Within r2SCAN, hexagonal HoCd₂ (P6/mmm) is found to have a heat of formation of -0.37 eV/atom. alpha-Ca was studied in r2SCAN, where its G equals 9.2 GPa, its Young's modulus equals 23.5 GPa, its Poisson's ratio equals 0.28, its D_calc equals 1.54 g/cc, its modulus of hydrostatic compression equals 17.9 GPa and its universal anisotropy index A^U equals 3.4. In the lab, Ca (Fm-3m) shows a shear modulus of 7.9 GPa, a Young's modulus of 20.7 GPa (FCC, 298 K), a Poisson's ratio of 0.31 (348 K), a density of 1.54 g/cm³ (fcc, 293 K, macroscopic) and a bulk modulus of 18.4 GPa (quoted experiment). Within r²SCAN+rVV10, tetragonal CuSnOS (P4/nmm) is found to have a ρλ figure of merit along the worst transport axis of 306 ×10⁻¹⁶ Ω m². Within r2SCAN, orthorhombic Zr₂Rh₅Sb (Pbam) is found to have a plasma energy of 0.73 eV, a root-mean-square Fermi velocity of 2.85 ×10⁵ m/s, a product of electrical resistivity ρ and carrier mean free path λ of 293 ×10⁻¹⁶ Ω m², a lowest Drude plasma frequency of 0.60 eV, a largest principal plasma frequency of 0.91 eV and a resistivity–mean free path product along the best axis of 206 ×10⁻¹⁶ Ω m².